DFT-HSE06 run on LaAgGe2Al in I-4m2 finished: DOS within ~0.2 eV of EF = 0.281 states/eV per atom
DFT (LDA) run on cubic SrRuO₃ in Pm3̄m finished: net magnetization = 0.20 μB/atom; vs lab value: SrRuO3 (Pnma): saturation moment per atom = 0.32 μB
DFT-r2SCAN run on Cr₆Al₂GaB₆ in C2/m, (100) plane strained biaxially by +2% finished: longest Al–X distance (X = first-shell neighbor) = 2.297 angstrom, perpendicular strain ε⊥ along the (100) normal = -0.818 %
BLYP run on Mg₃Hg₃Se₅Te in C2/m (remark: doubtful: it includes the strain energy of another functional's geometry) finished: formation energy = -0.66 eV/atom
DFT-r2SCAN run on chalcopyrite MgSiP₂, uniaxial [100] strain of +0.5% finished: strong-absorption onset (α = 10 μm⁻¹) = 3.095 eV, reflectance (589 nm) = 27.21 %, index of refraction n for 589 nm light = 3.181, absorption index k at 589 nm = 0.002, index of refraction n for 193 nm light = 1.825, absorption index k at 193 nm = 2.493
DFT-HSE06 run on NiCu₃InBi in P3m1 finished: DOS within ~0.2 eV of EF = 0.322 states/eV per atom
DFT-PBEsol run on CoPt2Ni9 in P4/mmm, +1.6% uniaxial strain along [100] finished: V/N = 11.3 Å³/atom
mBJ run on gamma-Ge3N4 in Fd-3m, -0.8% biaxial strain in the (110) plane finished: theoretical bandgap energy = 3.55 eV
PBEsol+DMFT run on HMnOI in Cmc21 finished: theoretical bandgap energy = 2.91 eV
DFT (LDA) run on CsNa₂AgO₂ in I4/mmm (remark: doubtful) finished: hole eff. mass (directional harmonic avg.) = 2.011 m0
DFT-PBEsol run on Hf₂SnC MAX phase finished: V/N = 16.9 Å³/atom
PET-OMAD-S (machine-learned potential) run on Zr₂PdAuGa₂ in P3m1, ordered, space group P3m1, 25% unlike pairs finished: bulk elastic modulus = 109 GPa
PBEsol0 run on TiGeO₄ in Cmmm, using the SnGeO₄ cell parameters finished: theoretical bandgap energy = 3.06 eV
DFT-HSE06 run on KScSiSe₂S₂ in P2₁, using the KYSiSe₂S₂ cell parameters finished: theoretical bandgap energy = 2.95 eV
HSE12s run on YNbSe₄ in I4₁/a, P = 6 GPa finished: theoretical bandgap energy = 0.97 eV
DFT-PBEsol run on NaCu₂VSe₄ in P4̄2m finished: formation energy = -0.58 eV/atom
DFT-r2SCAN run on stishovite (SiO2) in P42/mnm finished: V/N = 7.8 Å³/atom; vs lab value: volume = 7.77 Å³/atom (diffraction)
DFT (LDA) run on Y₂ScGaN₄ in Cmmm finished: V/N = 12.3 Å³/atom
TM run on MoWGe4 in Cmmm, at 4 GPa finished: DOS within ~0.2 eV of EF = 0.202 states/eV per atom
DFT-HSE06 run on ordered Mg₀.₄Cd₀.₆Te in I4̄m2 finished: theoretical minimum direct band gap = 2.126 eV, G_VRH = 14.21 GPa, modulus of elasticity (Hill average) = 37.97 GPa, single-crystal elastic constant C11 = 61.52 GPa, single-crystal elastic constant C12 = 21.90 GPa, single-crystal elastic constant C13 = 32.53 GPa; vs lab value: Mg0.4Cd0.6Te (alloy, F-43m): band gap = 2.35 eV (film, 5 K)
rev-vdW-DF2 run on NbCr2Se5S in Cm, +0.5% uniaxial strain along [010] finished: longest Se–X distance (X = first-shell neighbor) = 2.609 angstrom, mean transverse strain ε_trans = -0.116 %
DFT-PBEsol run on ordered Hf₀.₅Ti₀.₅O₂ in P4̄m2 finished: V/N = 10.2 Å³/atom
rVV10 run on SnPtSSe3 in Pm finished: formation energy = -0.38 eV/atom
DFT-r2SCAN run on TiVO₃ in Pm3̄m (remark: not the ground state) finished: formation energy = -2.32 eV/atom